1. Zn2SiO4-III in Pnma: DD-PBE0 calculated band gap 6.30 eV [lab value: Zn2SiO4 (willemite, R-3): band gap 5.4 eV]
2. rhombohedral Ir3Au in R-3m, #166: r2SCAN meta-GGA density of states within about 0.2 eV of the Fermi level 0.872 states/eV per atom, mean Fermi velocity 5.495 10⁵ m/s, shear modulus (Hill average) 122.7 GPa, Young's modulus (Hill average) 323.2 GPa, elastic constant C11 548.7 GPa, elastic constant C12 200.7 GPa
3. Ga3AlBSb5 in Imm2: DFT (PBEsol) (remark: without LO-TO splitting) top optical phonon 476 cm⁻¹
4. monoclinic PbSi4GeC4 in Cm, #8: DFT (PBEsol) bulk modulus 152 GPa
5. monoclinic ZrTi2O6 in Cm, #8, pressure: 7.5 GPa: r2SCAN meta-GGA longest distance from Zr to its first shell of neighbours 2.317 Å, change in volume -3.861 %
6. cubic TaNi2Sn in Fm-3m, #225: rMS-RPBEl density of states within about 0.2 eV of the Fermi level 0.436 states/eV per atom, mean Fermi velocity 4.930 10⁵ m/s
7. monoclinic Ag2HgGeSSe3 in Cm, #8, +0.5% (001) biaxial strain: PET-OMAD-S (machine-learned potential) energy relative to the unstrained cell 0.180 meV/atom, mean in-plane stress, positive in tension 0.224 GPa
8. monoclinic Mg4CdZnS6 in P2/m, #10: PBEsol+D3(BJ) volume 17.1 Å³ per atom
9. Ta2Pb in I4/mmm: HSEsol elastic Debye temperature 292.7 K
10. RbNa2TaSe4 in I-42m: DFT (PBEsol) mean electron mass 0.96 electron masses
11. tetragonal Cs4H3F in I4/mmm, #139: SevenNet-0 (machine-learned potential) lowest optical phonon at the zone centre (negative if imaginary) -47.20 cm⁻¹
12. trigonal InGa5As3Sb3 in P3m1, #156: r²SCAN50 volume 25.8 Å³ per atom
13. Bi2S2Se in R-3m, +0.8% uniaxial strain along [1-100]: r²SCAN+D3(BJ) volume 27.2 Å³ per atom
14. LaAuZn in P-6m2: PET-OMat-S (machine-learned potential) volume 23.6 Å³ per atom
15. Y4Ru3In in P4/mmm: DFT (PBEsol) density of states within about 0.2 eV of the Fermi level 0.582 states/eV per atom, shear modulus (Hill average) 41.33 GPa, Young's modulus (Hill average) 109.8 GPa, elastic constant C11 161.5 GPa, elastic constant C12 82.70 GPa, elastic constant C13 82.09 GPa
16. wurtzite CdS, +1.5% strain along the [1-100] axis, no transverse cell relaxation: HSE06 hybrid DFT calculated smallest direct gap 1.933 eV [lab value: unstrained CdS (P63mc): band gap 2.42 eV]
17. monoclinic AuInTe4 in C2/m, #12, +1.5% (001) biaxial strain: PET-OMat-S (machine-learned potential) (remark: without LO-TO splitting) top optical phonon 175 cm⁻¹
18. trigonal MgLaCuP2 in P3m1, #156, -0.8% (11-20) biaxial strain: r²SCANh+SOC calculated band gap 1.18 eV
19. triclinic BaSrB2O5 in P1, #1: DFT (PBEsol) volume 14.4 Å³ per atom
20. L12 TaIr3: r2SCAN meta-GGA energy of formation -0.74 eV per atom
21. Ag5Ge in Amm2: r2SCAN meta-GGA density of states within about 0.4 eV of the Fermi level 0.320 states/eV per atom, highest zone-centre vibration of the computed cell 163.2 cm⁻¹
22. hexagonal Co6ZnGaSn4 in P6/mmm, #191: MACE-MPA-0 (machine-learned potential) (remark: without LO-TO splitting) top optical phonon 239 cm⁻¹
23. monoclinic Al2B2AsBi3 in C2, #5, constrained to the Ga2B2AsBi3 lattice: r2SCAN meta-GGA calculated smallest direct gap 0.267 eV
24. rhombohedral MgYScHfO6 in R3, #146, -1.2% (0001) biaxial strain: r2SCAN meta-GGA lattice constant a 5.373 Å, lattice constant c 14.36 Å, density 6.004 g/cm³, mean distance to the nearest neighbour 2.055 Å, shortest distance from Hf to its first shell of neighbours 2.029 Å, longest distance from Hf to its first shell of neighbours 2.151 Å
25. rhombohedral Cd5SSeTe3 in R3m, #160, constrained to the Hg5SSeTe3 lattice: DFT-LDA calculated band gap 0.00 eV
26. wurtzite CdO, initial space group Cmc21: HSE06 hybrid DFT calculated smallest direct gap 1.124 eV [lab value: CdO (Fm-3m): smallest direct gap 2.26 eV (polycrystal, optical, degenerate n-type, annealed at 900 C, Burstein shifted, photocurrent spectroscopy)]
27. Ti4FeCd in P4/mmm: r2SCAN meta-GGA density of states within about 0.4 eV of the Fermi level 0.718 states/eV per atom, highest zone-centre vibration of the computed cell 344.8 cm⁻¹
28. tetragonal PtCdAg2 in P4mm, #99: MACE-MPA-0 (machine-learned potential) shear modulus (Hill average) 33.86 GPa, Young's modulus (Hill average) 91.02 GPa, elastic constant C11 153.3 GPa, elastic constant C12 58.97 GPa, elastic constant C13 84.93 GPa, elastic constant C33 113.7 GPa
29. orthorhombic ordered Hg0.25Mg0.75Te in Amm2, #38: SevenNet-0+D3(BJ) (machine-learned potential) energy of formation -0.63 eV per atom
30. orthorhombic In3AlP2As2 in Amm2, #38: HSE06 hybrid DFT lattice constant a 4.159 Å, lattice constant b 8.348 Å, lattice constant c 11.80 Å, density 4.730 g/cm³, mean distance to the nearest neighbour 2.498 Å, shortest distance from P to its first shell of neighbours 2.455 Å
31. orthorhombic RuOI2 in Immm, #71: optB88-vdW lowest optical phonon at the zone centre (negative if imaginary) 63.68 cm⁻¹
32. tetragonal ScNbIn in I4mm, #107: r²SCAN+SOC calculated band gap 0.00 eV